Simulation summary

Compound, Space group, System, Method, Remark, Result, experiment
LaTaO4, Cmc21, -, GGA-PBEsol, -, calculated bandgap 3.4 eV, -
Mg2HgZn2S5, R3m, on the lattice of Mg2HgZn2Se5, HSE06, without LO-TO splitting, highest phonon wavenumber at q = 0 (without LO–TO splitting) 330 cm-1, -
Pb2Ti3O8, No. 12, -, GGA-PBEsol, -, static k value 66, -
HfTaTi2N2, No. 6, -, PET-MAD-S 1.6 (machine-learned potential), -, shear modulus (VRH average) 119.9 GPa; E_Hill 300.0 GPa; isotropic Poisson ratio (VRH) 0.251; longitudinal acoustic velocity (polycrystalline average) 5.969 km/s; transverse wave speed cT in a polycrystalline solid 3.443 km/s; Debye temperature from elastic constants 481.3 K, -
NbRuNiCu, No. 47, -, WC, "doubtful: the average over energy may be far from the value at the Fermi level itself, and can even change the other way", density of states N(E) averaged over approximately EF ± 0.2 eV 0.270 states/eV per atom, -
Cs2AcLaSeS3, No. 6, -, r²SCAN, -, lowest optical-branch frequency at the BZ center (negative for an imaginary mode) 43.53 cm-1; average high-frequency dielectric constant 4.350; zero-frequency electronic refractive index (directional average) 2.086, -
W4Nb3, No. 166, -, PBEsol+DMFT, -, largest paramagnetic-state d-shell local moment at long times 0.057 μB; max. instantaneous d moment 1.710 μB; mass enhancement m*/m 1.034, -
ordered Al0.2In0.8P0.8Sb0.2, No. 1, -, HSE06, -, avg. distance from Al to its 4 NNs 2.450 Å, -
SrV2O6, No. 12, -, r²SCAN, -, cell volume per atom 15 Å^3/atom, SrV2O6 (Pnma): volume 12.49 Å³/atom (diffraction)
BaAu2SnTe2Se2, No. 5, -, optB88-vdW, -, me* 0.41 m_e, -
ordered AlP0.8As0.2, No. 82, -, GGA-PBEsol, -, calculated Eg^dir 1.813 eV, -
Hf2NbV5S12, No. 1, +1.2% (001) biaxial strain, r²SCAN, -, cell volume per atom 20 Å^3/atom, -
Ba2IrZnN, P4/mmm, +2% uniaxial strain along [110], HISS, -, calculated bandgap 0.0 eV, -
ScPdCu4, No. 216, -, HSE06, -, cell volume per atom 14 Å^3/atom, -
SrGe5Te6, No. 12, -, HSE06, -, mean bond length between the Ge site and its 6 nearest neighbours 3.044 Å, -
TaMn4Ru, No. 216, -2% (111) biaxial strain, GGA-PBEsol, -, cell volume per atom 12 Å^3/atom, -
CsLiSeO4, No. 216, -, MACE-MPA-0+D3(BJ) (machine-learned potential), -, E_f -1.6 eV/atom, -
ordered ZnS0.5Se0.5, No. 122, -, r²SCAN, -, cell volume per atom 21 Å^3/atom, -
WO3, P4/nmm, -, PET-OMat-S (machine-learned potential), -, lowest optical-branch frequency at the BZ center (negative for an imaginary mode) -30.40 cm-1, -
GaN, -, "+3% (10-10) biaxial strain, out-of-plane dimension fixed", PBE0, -, calculated bandgap 3.3 eV, "unstrained GaN (wurtzite, P63mc): band gap 3.51 eV (2 K)"
Pb3Ge5, No. 25, at the lattice parameters of Sn3Ge5, LDA, -, density of states N(E) averaged over approximately EF ± 0.2 eV 0.151 states/eV per atom, -
NiAs-type MgTe, P63/mmc, -, SevenNet-0 (machine-learned potential), -, cell volume per atom 27 Å^3/atom, MgTe (P63mc): volume 33.00 Å³/atom (diffraction)
Ba2NF, No. 166, -, r²SCAN+D4, doubtful, static k value 132, -
Ga3AlAs4, P3m1, -, WC, -, calculated bandgap 0.5 eV, "Ga0.75Al0.25As (alloy, F-43m): band gap 1.81 eV (film, 300 K, direct, reflectivity)"
Rb2Li2OBr2, I4/mmm, -, GGA-PBEsol, -, E_f -1.6 eV/atom, -
Zr4B2SnGe, P-6m2, on the lattice of Nb4B2SnGe, GGA-PBEsol, -, density of states N(E) averaged over approximately EF ± 0.2 eV 0.463 states/eV per atom, -
RaSrSTe, No. 160, +1% strain applied along the [0001] axis, B3LYP, -, calculated bandgap 3.0 eV, -
Cd4Hg2STe5, No. 156, -, PBE0-1/3, -, calculated Eg^dir 1.476 eV, -
Be3ZnSe4, No. 215, +1% (110) biaxial strain, mTASK, -, calculated bandgap 4.3 eV, -
MgPtIn, No. 107, -, SevenNet-l3i5 (machine-learned potential), -, shear modulus (VRH average) 21.93 GPa; E_Hill 61.17 GPa; elastic stiffness coefficient c11 112.1 GPa; elastic stiffness coefficient c12 103.9 GPa; elastic stiffness coefficient c13 76.25 GPa; elastic stiffness coefficient c33 136.4 GPa, -
BaPb2V6O18, No. 5, -, HSE06, -, avg. distance from Ba to its 8 NNs 2.862 Å; avg. distance from Pb to its 8 NNs 2.738 Å, -
Ta4Pd, No. 139, -, GGA-PBEsol, -, cell volume per atom 17 Å^3/atom, -